Calculated properties

Task: estimate the DFT-HSE06 result for SeTe<sub>2</sub>Zn<sub>3</sub> in Cc.
Answer: calculated energy gap 2.23 eV

Q: What does DFT-r2SCAN give for CaPdZn in Imma?
A: The calculated energy gap is 0.00 eV.

Task: estimate the r²SCANh result for Ca<sub>7</sub>Ge<sub>16</sub>O<sub>40</sub>Sn in Cm.
Answer: calculated energy gap 2.32 eV

Q: What does DFT-HSE06 give for Ag<sub>2</sub>BInSe<sub>4</sub> in I-4?
A: The calculated energy gap is 1.51 eV.

As measured, B (β-rhombohedral, R-3m) has a band gap of 1.45 eV (indirect interband, 10B enriched, extrapolated to 0 K).
Q: What does GW (G0W0 from r²SCAN) give for α-B in R-3m?
A: The calculated energy gap is 2.11 eV.

Q: What does DFT-r2SCAN give for IrPrSb in Pnma (remark: 4f levels left out)?
A: The calculated energy gap is 0.00 eV.

Q: What does DFT-HSE06 give for MgO<sub>10</sub>V<sub>4</sub> in P-1?
A: The calculated energy gap is 2.55 eV.

Task: estimate the DFT-HSE06 result for CsNdS<sub>2</sub> in R-3m (remark: 4f levels left out).
Answer: calculated energy gap 3.00 eV

Experiment gives SnSe (Pnma) a band gap of 0.99 eV (orthorhombic (GeS-type, Pnma), single crystal, 20 K, x-polarised optical absorption).
Q: What does r²SCAN+rVV10 give for α-SnSe in Pnma?
A: The calculated energy gap is 0.88 eV.

Task: estimate the DFT-r2SCAN result for Au<sub>2</sub>Ga<sub>2</sub>Zn in P6<sub>3</sub>/mmc.
Answer: calculated energy gap 0.00 eV

Q: What does HSE06 with spin-orbit coupling give for GeP<sub>4</sub>SnZn<sub>2</sub> in I-4?
A: The calculated energy gap is 1.85 eV.

Task: estimate the DFT-HSE06 result for Tm2GeI2 in R-3m (remark: 4f levels left out).
Answer: calculated energy gap 0.53 eV